Compound & Space group & System & observed & Theory & Remark & Result \\
\hline
LiMn2O2(AsO4) & P-1 & - & - & r2SCAN+U & - & volume change upon lithium uptake relative to the lithium-free structure 5.4 %; mean deinsertion voltage from the starting composition to the Li-free host 3.89 V; average Li binding energy 3.89 eV atom⁻¹; energy above the convex hull of competing phases for the host emptied of all lithium 49 meV per atom; hull distance of the fully Li-depleted structure 49 meV per atom \\
SrCrCl4 & I4/mcm & - & - & r2SCAN+U+rVV10 & - & maximum on-site magnetic moment 3.43 μB; volume magnetization μ$_{0M}$ 0.00 T; ferromagnetic stabilization energy relative to the lowest competing magnetic order -7 meV per magnetic atom \\
intermetallic Pt$_{6}$Be$_{2}$Al$_{7}$ & P$\bar{3}$m1 & - & - & r²SCAN & - & average volume per atom 15.2 Å³/atom \\
HfTa$_{2}$O$_{4}$N$_{2}$ & C2/c & - & - & GGA-PBE & - & average volume per atom 11.7 Å³/atom \\
intermetallic GdPtBe & Pnma & - & - & r²SCAN & the magnetic order is undecided & maximum on-site magnetic moment 7.11 μB; volume magnetization μ$_{0M}$ 1.63 T; Fermi-level spin polarization magnitude 19 %; ferromagnetic stabilization energy relative to the lowest competing magnetic order 1 meV per magnetic atom \\
rubidium tetrachloroferrate(III) (RbFeCl4) & I-42m & - & - & r2SCAN+U & - & heat of formation -1.51 eV atom⁻¹ \\
rubidium gold selenide RbAuSe$_{2}$ & P4/mbm & - & - & DD-r2SCANH with spin-orbit coupling & - & energy by which the lowest direct gap exceeds the band gap with the DD-r2SCANH functional 0.34 eV \\
hollandite KIr$_{4}$O$_{8}$ & C2/m & - & - & r²SCAN & - & heat of formation -0.98 eV atom⁻¹ \\
BaBiO(BO3) & C2/m & - & - & r²SCAN & - & density 6.40 g/cm³; energy above the convex hull of competing phases 15 meV per atom; cohesive energy (E$_{coh}$) 5.51 eV atom⁻¹ \\
TiW2 & I4/mmm & - & - & r²SCAN & - & K$_{0}$ 224 GPa \\
zirconium copper antimonide Zr$_{2}$CuSb$_{3}$ & P$\bar{4}$m2 & - & - & r²SCAN & - & density 7.63 g/cm³; energy above the convex hull of competing phases 65 meV per atom; cohesive energy (E$_{coh}$) 4.35 eV atom⁻¹; density of states at the Fermi energy 0.45 per eV per atom \\
zinc cobalt manganese telluride ZnCoMnTe$_{3}$ & Imm2 & transition: Néel & - & r2SCAN linear response, Monte Carlo & - & AFM transition temperature T_N from linear-response J$_{ij}$ 114 K \\
SbTeI (antimony telluride iodide) & C2/m & - & formation enthalpy -55.9 kJ/mol (at 298 K, by electromotive force measurements) & optB86b-vdW & - & heat of formation -0.23 eV atom⁻¹ \\
ordered Ta$_{0.5}$Nb$_{0.5}$I$_{4}$ & Cc & - & - & HSE & - & theoretical minimum direct band gap 1.19 eV \\
BaCuSi$_{2}$O$_{6}$ (Chinese purple) & P4/mmm & - & - & r2SCAN+rVV10 & - & theoretical minimum direct band gap 1.99 eV \\
manganese cobalt nickel phosphide Mn$_{3}$Co$_{2}$NiP$_{3}$ & Amm2 & - & - & GGA-PBE & - & density 7.06 g/cm³; energy above the convex hull of competing phases 15 meV per atom; cohesive energy (E$_{coh}$) 4.70 eV atom⁻¹; density of states at the Fermi energy 0.46 per eV per atom \\